Calculated properties

Within PBEsol+DMFT at 600 K with a fixed double counting, cubic Ni16Si7V6 (space group Fm-3m, #225) (double counting: fixed, kelvin: 600) is found to have a magnetic ions' share of the states at the poorer edge of the gap by DMFT, taken as 0 if there is no gap or a wide band sets it of 0.0 %.

SrNiH3 (space group Pm-3m) was studied in r²SCAN, where its density equals 5.08 g/cm³, its energy above competing phases equals 27 meV/atom, its cohesive energy equals 3.15 eV/atom and its states at Fermi level equals 0.18 per eV per atom.

La2NiAlO6 (space group C2/m) was studied in r²SCANh, where its band gap by r2SCANh equals 1.44 eV and its excess of the least direct gap over the band gap by r2SCANh equals 0.20 eV.

tetragonal BiIO2Ra (space group I41/amd, #141) was studied in r²SCAN+rVV10, where its density equals 7.53 g/cm³ and its cohesive energy equals 4.27 eV/atom.

tetragonal Ac2NiO4 (space group I4/mmm, #139) was studied in r²SCAN+U+rVV10, where its volume equals 14.4 Å³/atom.

Within r²SCAN, tetragonal InMn4Ni2 (space group P4/mmm, #123) is found to have a formation energy of -0.03 eV/atom.

Within r²SCAN, trigonal Co4Ge3Mn3Rh2 (space group P-3m1, #164) is found to have a formation energy of -0.36 eV/atom.

rhombohedral Cd3In2S6 (space group R3, #146) was studied in HSEsol, where its formation energy equals -0.71 eV/atom.

When CoO (Fm-3m) is measured, the volume is 9.65 Å³/atom (diffraction). hexagonal CoO (space group P63/mmc, #194) was studied in r²SCAN+U+rVV10, where its volume equals 9.6 Å³/atom.

Within r²SCAN, orthorhombic AuGe6Tb2 (space group Amm2, #38) is found to have a formation energy of -0.41 eV/atom.

Within HSEsol, CsIn4Br5 (space group I4/mmm) is found to have a computed band gap of 2.11 eV.

monoclinic CsORb (space group P21/m, #11) was studied in AFQMC on cohesion (with the RPA's size correction), where its cohesive energy by AFQMC equals 2.51 eV per atom and its share of the cohesive energy that comes from correlation equals 67 %.

Within HSE, rhombohedral CsLaSe2 (space group R-3m, #166) is found to have a computed band gap of 2.90 eV.

Within r²SCAN+rVV10, GeP2S (space group Pmn21) is found to have a net magnetic moment of 0.00 μB/atom.

monoclinic Cs2S10Sn5Xe3 (space group C2/m, #12) was studied in r²SCAN, where its net magnetic moment equals 0.00 μB/atom.

Within r²SCAN+rVV10, tetragonal Al2FeMn5 (space group P-4m2, #115) is found to have a largest atomic moment of 3.55 μB, a magnetisation of 0.34 T, a size of the spin polarisation at Fermi level of 75 % and a lead of parallel spins over the best other order of -105.8 meV per magnetic atom.